Simulation summary

crystal, symmetry, case, theory, remark, result, measured
SnSi7, #38, +2% (001) biaxial strain, GW (G0W0@PBEsol), -, theoretical VBM–CBM gap 0.48 eV, -
Cd2SSe, P-4m2, -, DFT-PBEsol, -, volume per atom 26.5 Å3/atom, -
W3MoS8, #44, under uniaxial strain of -2% in the [100] direction, PBE+D3(BJ), doubtful, conduction-band effective mass 0.52 m_0, -
InGaSb2, #156, under uniaxial strain of -3.6% in the [11-20] direction, DFT-PBEsol, -, mean transverse normal strain 0.904 %, -
WC-type VN, #187, -, DFT-PBE, -, volume per atom 8.6 Å3/atom, VN (Fm-3m): volume = 8.77 Å³/atom (diffraction)
HfVO4, I-4m2, started as F222, DFT-PBEsol, -, crystallographic density Dx 6.657 g/cm^3; average distance from each atom to its closest neighbor 1.947 angstrom; lattice parameter a 3.840 angstrom; c 9.926 angstrom; minimum distance from V to any other atom 1.930 angstrom, -
LiInO2, #123, at a pressure of 20 GPa, rev-vdW-DF2, -, volumetric strain -10.80 %, -
MgZnO2, #115, +1.2% (100) biaxial strain, GW (G0W0@PBE), -, theoretical VBM–CBM gap 3.46 eV, "Mg0.5Zn0.5O (alloy): band gap = 4.5 eV (film, metastable solid solution)"
GaAl3N4, P-4m2, -3.6% biaxial strain in the (110) plane, BLYP, -, theoretical VBM–CBM gap 3.36 eV, "GaAl3N4 (alloy, P63mc): band gap = 5.2 eV (film, doped, 295 K, photoluminescence)"
hcp Y, -, -, DFT-r2SCAN, without LO-TO splitting, highest Γ-point phonon frequency 159 cm^-1, -
ScAlAs2, #123, -, SevenNet-l3i5 (machine-learned potential), -, formation energy -0.72 eV/atom, -
Pt2Cu2InAl, #187, -, DFT (LDA), doubtful: it includes the strain energy of another functional's geometry, formation energy -0.37 eV/atom, -
InAlSb2, R3m, -2% uniaxial strain along [0001], RPBE, -, theoretical VBM–CBM gap 0.43 eV, -
CrSe2, -, "sheet, uniaxial strain of +4% in the sheet plane, transverse to the shortest primitive vector, no Poisson relaxation", DFT-PBE, -, WF 5.64 eV, -
CuO, #131, -, DFT-r2SCAN, doubtful: it includes the strain energy of another functional's geometry, formation energy -0.66 eV/atom, "CuO (tenorite, C2/c): formation enthalpy = -157.3 kJ/mol (298 K)"
ScTeCl, -, "sheet, uniaxial strain εyy = +1.2%, y in-plane and ⊥ shortest lattice vector", DFT-HSE06, -, theoretical VBM–CBM gap 2.99 eV, -